DFT results

Q: What does LDA give for MoCu [Pmma]?
A: The density of states N(E) averaged over approximately EF ± 0.2 eV is 0.712 states/eV per atom and the average Fermi velocity is 3.885 10⁵ m/s.

Q: What does PBEsol give for Nb2GaC MAX phase [P63/mmc]?
A: The density of states N(E) averaged over approximately EF ± 0.2 eV is 0.427 states/eV per atom.

Task: estimate the PBEsol+SOC result for CrIr7 [Fm-3m] (biaxial ε∥ = -1.5%, (111) plane).
Answer: density of states N(E) averaged over approximately EF ± 0.2 eV 0.891 states/eV per atom, maximum site-projected spin moment 1.586 Bohr magnetons and max. abs. orbital moment on a single atom 0.053 Bohr magnetons

Q: What does r²SCAN give for Y2Ni3TlGe4 [P-4m2]?
A: The density of states N(E) averaged over approximately EF ± 0.2 eV is 0.330 states/eV per atom.

Q: What does vdW-DF2 give for MgCdPt4Ga2 [Cmmm]?
A: The density of states N(E) averaged over approximately EF ± 0.2 eV is 0.385 states/eV per atom.

Q: What does PBEsol give for Ru4PtGa5 [P4/mmm]?
A: The density of states N(E) averaged over approximately EF ± 0.2 eV is 0.697 states/eV per atom, the VRH shear modulus G is 82.23 GPa, the Hill-averaged Young's modulus is 219.4 GPa, the elastic stiffness c11 is 300.6 GPa, the elastic stiffness c12 is 191.6 GPa and the elastic stiffness c13 is 169.3 GPa.

Task: estimate the PBEsol result for AuAgPdSn [Ama2].
Answer: density of states N(E) averaged over approximately EF ± 0.2 eV 0.384 states/eV per atom

Q: What does r²SCAN give for Co2Au2InSb [P-6m2]?
A: The density of states N(E) averaged over approximately EF ± 0.2 eV is 0.778 states/eV per atom, the spin polarization P close to the Fermi level is -70.94 % and the maximum site-projected spin moment is 1.051 Bohr magnetons.

Task: estimate the HSE06 result for Ca2N2Br [C2/c] (remark: doubtful: the average over energy may be far from the value at the Fermi level itself, and can even change the other way).
Answer: density of states N(E) averaged over approximately EF ± 0.2 eV 0.123 states/eV per atom

Task: estimate the PBEsol result for BaSc2FeO6 [R-3] (+0.75% shear strain between [0001] and [1-100]).
Answer: density of states N(E) averaged over approximately EF ± 0.2 eV 0.550 states/eV per atom, spin polarization P close to the Fermi level -100 %, maximum site-projected spin moment 1.600 Bohr magnetons, strain energy 0.086 meV/atom and σ_shear 0.296 GPa

Q: What does PBEsol give for Pd3Si4 [C2/m] (+1% biaxial strain in the (100) plane)?
A: The density of states N(E) averaged over approximately EF ± 0.2 eV is 0.327 states/eV per atom, the strain energy is 2.198 meV/atom and the average in-plane stress (σxx + σyy)/2 (tensile > 0) is 2.261 GPa.

Q: What does N12 give for Y2Pt3PdSn2 [P3m1]?
A: The density of states N(E) averaged over approximately EF ± 0.2 eV is 0.448 states/eV per atom.

Q: What does rev-vdW-DF2 give for Co2S [Cmcm] (at 6 GPa)?
A: The density of states N(E) averaged over approximately EF ± 0.2 eV is 0.983 states/eV per atom.

Task: estimate the r²SCAN result for NpP2 [P4/nmm].
Answer: density of states N(E) averaged over approximately EF ± 0.2 eV 0.656 states/eV per atom, spin polarization P close to the Fermi level 57.74 % and maximum site-projected spin moment 3.057 Bohr magnetons

Task: estimate the PBEsol result for TiTcPdAl [F-43m].
Answer: density of states N(E) averaged over approximately EF ± 0.2 eV 0.107 states/eV per atom, VRH shear modulus G 101.9 GPa, Hill-averaged Young's modulus 261.6 GPa, elastic stiffness c11 345.3 GPa, elastic stiffness c12 130.0 GPa and elastic stiffness c44 98.18 GPa

Task: estimate the LDA+U result for FeCl2F6 [R-3] (at 6 GPa).
Answer: density of states N(E) averaged over approximately EF ± 0.2 eV 0.554 states/eV per atom, spin polarization P close to the Fermi level 93.51 % and maximum site-projected spin moment 2.665 Bohr magnetons

Q: What does PBEsol give for ReFe2Si [Fm-3m]?
A: The density of states N(E) averaged over approximately EF ± 0.2 eV is 0.757 states/eV per atom, the average Fermi velocity is 2.842 10⁵ m/s, the spin polarization P close to the Fermi level is 66.24 % and the maximum site-projected spin moment is 1.193 Bohr magnetons.

Task: estimate the PBEsol result for ordered Ta0.25Nb0.75B [Pm-3m] (+1.6% axial strain in the [110] direction).
Answer: density of states N(E) averaged over approximately EF ± 0.2 eV 0.219 states/eV per atom, strain energy 3.409 meV/atom and applied uniaxial stress (σ > 0 for tension) 5.631 GPa

Task: estimate the optB86b-vdW result for Rh2CoPb [I4/mmm] (+4.5% shear strain between [001] and [100]).
Answer: density of states N(E) averaged over approximately EF ± 0.2 eV 1.084 states/eV per atom, average Fermi velocity 2.563 10⁵ m/s, spin polarization P close to the Fermi level -47.90 % and maximum site-projected spin moment 1.655 Bohr magnetons

Task: estimate the LDA result for HfZrI4Cl2 [C2] (+1% biaxial strain in the (001) plane) (remark: doubtful).
Answer: density of states N(E) averaged over approximately EF ± 0.2 eV 0.490 states/eV per atom

Task: estimate the WC result for AlB2-type CrB2.
Answer: density of states N(E) averaged over approximately EF ± 0.2 eV 0.865 states/eV per atom, average Fermi velocity 2.614 10⁵ m/s, spin polarization P close to the Fermi level 54.37 % and maximum site-projected spin moment 0.977 Bohr magnetons
As measured, it has an ordered moment of 0.5 μB (hexagonal C32 (AlB2-type), single crystal, for Cr, neutron scattering).

Task: estimate the HSE06 result for Mg2Au3Ag4 [C2/m].
Answer: density of states N(E) averaged over approximately EF ± 0.2 eV 0.223 states/eV per atom

Q: What does PBEsol+SOC give for Pt3Zn4 [R-3m]?
A: The density of states N(E) averaged over approximately EF ± 0.2 eV is 0.370 states/eV per atom.

Q: What does r²SCAN give for Rh4AuSn3 [P4/mmm]?
A: The density of states N(E) averaged over approximately EF ± 0.2 eV is 0.393 states/eV per atom.

Q: What does r2SCAN+rVV10 give for Zr2NiGeSi [C2/m]?
A: The density of states N(E) averaged over approximately EF ± 0.2 eV is 0.554 states/eV per atom.

Q: What does r²SCAN give for CaCuFeGe2 [I-4m2] (remark: not the ground state)?
A: The density of states N(E) averaged over approximately EF ± 0.2 eV is 0.544 states/eV per atom, the spin polarization P close to the Fermi level is -40.25 % and the maximum site-projected spin moment is 2.828 Bohr magnetons.

Q: What does vdW-DF3-opt1 give for Nb7Cu [I4/mmm]?
A: The density of states N(E) averaged over approximately EF ± 0.2 eV is 1.036 states/eV per atom.

Task: estimate the r2SCAN-L result for VReSe4 [Cm] (at 4 GPa).
Answer: density of states N(E) averaged over approximately EF ± 0.2 eV 0.365 states/eV per atom

Task: estimate the LDA result for MgGa [C2/m] (-0.8% axial strain in the [001] direction).
Answer: density of states N(E) averaged over approximately EF ± 0.2 eV 0.370 states/eV per atom and average Fermi velocity 10.70 10⁵ m/s

Q: What does r2SCAN+rVV10 give for TaCd [Cmme]?
A: The density of states N(E) averaged over approximately EF ± 0.2 eV is 0.448 states/eV per atom and the average Fermi velocity is 5.508 10⁵ m/s.

Task: estimate the HISS+SOC result for ScZr4TiPb4 [P4/m].
Answer: density of states N(E) averaged over approximately EF ± 0.2 eV 0.590 states/eV per atom

Task: estimate the PBEsol result for Ta4Nb2C3 [P3m1].
Answer: density of states N(E) averaged over approximately EF ± 0.2 eV 0.250 states/eV per atom, VRH shear modulus G 136.3 GPa, Hill-averaged Young's modulus 348.0 GPa, elastic stiffness c11 473.6 GPa, elastic stiffness c12 161.1 GPa and elastic stiffness c13 142.4 GPa